Crystal  Space group  System  expt.  Method  Remark  Result
CsCl-type AlPd  -  -  a = 3.049 Å (CsCl type, phase stable above 1128 K)  r²SCAN+rVV10  -  a 3.044 Å
CdI2-type VCl<sub>2</sub>  No. 164  -  -  optB86b-vdW  -  μ<sub>spin</sub>(V) 2.27 Bohr magnetons
spinel Cr<sub>2</sub>ZnS<sub>4</sub>  -  -  saturation moment per atom = 0.8571 μB (single crystal, in a saturating field, 1.5 K, pulsed-field magnetisation)  r²SCANh  -  net spin moment 0.86 μ_B/atom
ErPdSb  F-43m  -  -  MS2  -  mean atomic volume 22.6 Å^3/atom
L21 MnCo<sub>2</sub>Si  -  -  ordered moment = 0.75 μB (Heusler, for Co), ordered moment = 3.6 μB (L21, for Mn)  MS2  -  μ<sub>spin</sub>(Co) 1.09 Bohr magnetons; μ<sub>spin</sub>(Mn) 2.89 Bohr magnetons
YAG (Y3Al5O12)  Ia-3d  -  -  HSE06  -  top Γ-point phonon frequency ν<sub>max</sub> with the long-range dipole-dipole (LO-TO) correction 871 cm⁻¹
rock salt MnO  No. 225  -  zone-centre LO phonon = 550 cm⁻¹ (rocksalt, 298 K, IR reflectance)  RPBE  -  top Γ-point phonon frequency ν<sub>max</sub> with the long-range dipole-dipole (LO-TO) correction 427 cm⁻¹; LO phonon frequency at Γ 427 cm⁻¹
B2 AlRu  No. 221  -  formation enthalpy = -124.1 kJ/mol, or -0.6431 eV/atom (powder, direct synthesis calorimetry)  revPBE+D3  -  E<sub>f</sub> -0.70 eV atom⁻¹
LaAu  Pnma  -  -  r²SCAN+rVV10  -  E<sub>f</sub> -0.87 eV atom⁻¹
spinel Fe<sub>2</sub>CdO<sub>4</sub>  No. 227  on the r2SCAN+U structure  Fe2CdO4 (alloy, Fd-3m): smallest direct gap = 2.1 eV (film, 130 nm, optical absorption)  r²SCANh  -  computed lowest direct bandgap 2.90 eV
Ni<sub>31</sub>Si<sub>12</sub>  No. 150  -  -  HSE06+D3  -  bulk modulus K 244 GPa
rock salt CaO  No. 225  -  zone-centre LO phonon = 585 cm⁻¹  HSEsol  -  top Γ-point phonon frequency ν<sub>max</sub> with the long-range dipole-dipole (LO-TO) correction 580 cm⁻¹; LO phonon frequency at Γ 580 cm⁻¹
Ge-I  -  -  volume = 22.64 Å³/atom (298 K, diffraction)  PBEsol  -  mean atomic volume 22.8 Å^3/atom
CeRhAs  Pnma  -  -  HSEsol  -  net spin moment 0.00 μ_B/atom
cuprostibite (Cu<sub>2</sub>Sb)  -  -  a = 3.99, c = 6.09 Å (Cu2Sb type)  r2SCAN  -  a 4.001 Å; c-axis length 6.064 Å
trigonal CsTa3O6(SeO3)2  #164  -  -  r²SCANh  -  computed lowest direct bandgap 4.03 eV
alpha-BeO  -  -  a = 2.7 Å (hP4)  B3LYP  -  a 2.699 Å; c-axis length 4.384 Å
rock salt KBr  -  -  formation enthalpy = -94.12 kcal/mol (NaCl type, 298 K)  revPBE  -  E<sub>f</sub> -1.76 eV atom⁻¹
B2 AlRh  No. 221  -  -  r²SCAN+D4  -  mean atomic volume 13.1 Å^3/atom
C14 ScFe2  P63/mmc  -  a = 4.953, c = 8.093 Å (C14 MgZn2 type, polycrystal, X-ray diffraction)  AM05  -  a 4.819 Å; c-axis length 7.910 Å
SrSn2Se4  Fdd2  -  a = 21.892, b = 21.893, c = 13.547 Å (293 K, diffraction, on the paper's own axes)  PBE  -  a 21.729 Å; b lattice parameter 21.812 Å; c-axis length 14.777 Å
Ta<sub>2</sub>NiBa<sub>3</sub>O<sub>9</sub>  No. 164  -  volume = 13.53 Å³/atom (diffraction)  HSE06+D3  -  mean atomic volume 13.2 Å^3/atom
delafossite CuLaO<sub>2</sub>  -  -  highest zone-centre phonon = 652 cm⁻¹ (3-layer polytype, powder, Raman)  r²SCAN+rVV10  without LO-TO splitting  highest optical phonon frequency at Γ 658 cm⁻¹
halite (NaCl)  -  -  longitudinal speed of sound = 4.666 km/s (isotropic speed), transverse speed of sound = 2.7 km/s (298 K), Debye temperature = 321 K (cubic, single crystal)  SCAN  -  longitudinal wave velocity v<sub>l</sub> 4.98 km s⁻¹; shear wave velocity 2.89 km s⁻¹; Debye temperature (Θ<sub>D</sub>) 340 K